Simulation summary

hexagonal Pd2Ge (P-62m) | vdW-DF3-opt2 | lattice constant a 6.754 Å | lattice constant c 3.430 Å; vs expt.: a = 6.712, c = 3.408 Å (Fe2P type)
orthorhombic tritantalum pentanitride, using the r²SCAN-relaxed structure | G₀W₀@r2SCAN | calculated least direct gap 2.51 eV
ZrSiS (P4/nmm) | HSEsol | bulk modulus 150 GPa; vs expt.: bulk modulus 141 GPa (tetragonal PbFCl-type, high-pressure synchrotron XRD)
YAG (yttrium aluminium garnet) (Ia-3d) | DFT-PBE | electronic permittivity 3.63; vs expt.: electronic permittivity 3.5 (garnet)